When tetragonal HSe (No. 92) is calculated with rev-vdW-DF2, the volume is 17.9 Å³/atom.

When monoclinic ordered In0.75Ga0.25N (No. 6) (applied [010]–[100] shear of +1.2%) is calculated with CHGNet 0.3.0 (machine-learned potential), the energy relative to the unstrained cell is 0.206 meV/atom and the shear stress is 0.355 GPa.

We ran LAK on delafossite TaCuN2 and found that its volume is 12.8 Å³/atom. Experiment gives it a volume of 12.38 Å³/atom (293 K, diffraction).

We ran HSE06 on cubic BN (+2.4% uniaxial deformation along [110], cell otherwise fixed) and found that its calculated band gap is 5.62 eV. Experimentally, unstrained BN (zincblende, F-43m) has a band gap of 6.4 eV (300 K, indirect).

We ran PBEsol on ZnTe and found that its calculated band gap is 1.23 eV. Experimentally, it has a band gap of 2.39 eV (2 K).

We ran AM05 on hexagonal VN (No. 194) and found that its density of states within about 0.2 eV of the Fermi level is 0.350 states/eV per atom.

When cubic NbBaO3 is calculated with r2SCAN, the energy of formation is -3.17 eV/atom.

When tetragonal ordered KBr0.5I0.5 (No. 123) is calculated with PBE, the mean electron mass is 0.33 m_e.

We ran PET-OMAD-S (machine-learned potential) on FeSbAs (Pmn21) (+0.5% biaxial strain in the (001) plane) and found that its lowest optical phonon at the zone centre (negative if imaginary) is 92.52 cm⁻¹.

When rhombohedral Co12TaTi3 (No. 166) ((0001) biaxial strain, ε = +2.4%) is calculated with LDA, the lattice constant a is 5.077 Å, the lattice constant c is 23.95 Å, the density is 9.617 g/cm³, the mean distance to the nearest neighbour is 2.466 Å, the shortest distance from Ti to its first shell of neighbours is 2.454 Å and the longest distance from Ti to its first shell of neighbours is 2.538 Å.

When Y (Fm-3m) (at 6 GPa) is calculated with PBEsol, the volume is 27.3 Å³/atom. Measurements on Y (P63/mmc) at ambient pressure find a volume of 33.18 Å³/atom (diffraction).

We ran PET-OMat-S (machine-learned potential) on monoclinic ordered GeS1.25Se0.5Te0.25 (No. 8) and found that its volume is 22.2 Å³/atom.

When YAlN2 (R-3m) is calculated with PBEsol, the hole mass (harmonic mean over directions) is 0.450 m_e, the shear modulus (Hill average) is 100.3 GPa, the Young's modulus (Hill average) is 257.6 GPa, the elastic constant C11 is 349.9 GPa and the elastic constant C12 is 139.0 GPa.

We ran PBEsol on hexagonal Cu5Ni4Co (No. 187) (at a pressure of 5 GPa) and found that its density of states within about 0.2 eV of the Fermi level is 0.888 states/eV per atom, its spin polarisation near the Fermi level is -24.10 % and its largest spin moment on one atom is 1.546 μB.

When tetragonal ordered Sc0.75Al0.25N (No. 123) (uniaxially strained by +1.2% along [110]) is calculated with PET-OMAD-S+D3(BJ) (machine-learned potential), the energy relative to the unstrained cell is 1.864 meV/atom and the uniaxial stress, positive in tension is 4.686 GPa.

When spinel Cr2HgS4 is calculated with r2SCAN, the largest spin moment on one atom is 3.067 μB. In experiments on Cr2HgS4 (Fd-3m), the ordered moment is 2.71 μB (for Cr, 4.2 K).

When AuAsSn2O6 (Pmm2) is calculated with MACE-MPA-0 (machine-learned potential), the volume is 13.7 Å³/atom.

When orthorhombic NiPd4Ca4As5 (No. 63) is calculated with PBE, the net moment is 0.00 μB/atom.

We ran HSE06 on orthorhombic ordered Ga0.5Al0.5N (No. 26) (-3% uniaxial deformation along [010], cell otherwise fixed) and found that its calculated band gap is 4.55 eV.

We ran PBEsol on trigonal Pd3Co5SiGe3 (No. 156) (keeping the Co5Ni3SiGe3 lattice) and found that its net moment is 0.08 μB/atom.

When monoclinic AlZr4SiC2 (No. 6) (at a pressure of 20 GPa) is calculated with PBE, the calculated band gap is 0.00 eV.

When orthorhombic WTiO5 (No. 38) ((001) biaxial strain, ε = -1.2%) is calculated with r2SCAN, the volume is 12.8 Å³/atom.

We ran HSE06 on AlP (Pa-3) and found that its calculated band gap is 1.79 eV. Experimentally, AlP (adamantine, F-43m) has a band gap of 2.41 eV (300 K).

When monoclinic Ni3CoSi4 (No. 6) is calculated with GFN1-xTB (tight binding) (remark: doubtful: it relaxed to a cell whose proportions differ from the given one's by over 8%), the volume is 13.3 Å³/atom.

We ran r2SCAN on wurtzite InAs and found that its bulk modulus is 57 GPa. Measurements on InAs (zincblende, F-43m) find a bulk modulus of 60 GPa.

We ran PBEsol on HfZrSe4 (Cmmm) and found that its density is 6.335 g/cm³, its mean distance to the nearest neighbour is 2.613 Å, its lattice constant a is 9.026 Å, its lattice constant b is 9.036 Å, its lattice constant c is 3.764 Å and its mean distance from the Zr site to its 6 nearest neighbours is 2.652 Å.

When trigonal ordered AlTe0.25Se0.5S0.25 (No. 156) is calculated with MACE-MPA-0+D3(BJ) (machine-learned potential), the lowest optical phonon at the zone centre (negative if imaginary) is 20.68 cm⁻¹.

When trigonal PdCo2 (No. 164) ((0001) biaxial strain, ε = -2%) is calculated with MEAM (force field), the volume is 12.2 Å³/atom.

We ran SevenNet-0 (machine-learned potential) on Na2V3Cl8 (R-3m) (remark: not the ground state; without LO-TO splitting) and found that its top optical phonon is 255 cm-1.

When tetragonal Ca3BN3 (No. 123) (uniaxially strained by +1.5% along [100]) is calculated with HSE06@PBE, the calculated band gap is 1.55 eV.

When paraguanajuatite (Bi2Se3) ((0001) biaxial strain, ε = +3%) is calculated with PBE+D3(BJ), the lowest optical phonon at the zone centre (negative if imaginary) is 42.15 cm⁻¹.

When tetragonal ZnAg2SiSe4 (No. 82) is calculated with PET-OMat-S (machine-learned potential), the elastic constant C44 is 22.76 GPa, the Poisson's ratio (Hill average) is 0.347, the longitudinal speed of sound in a polycrystal is 3.780 km/s, the transverse speed of sound in a polycrystal is 1.830 km/s and the elastic Debye temperature is 209.7 K.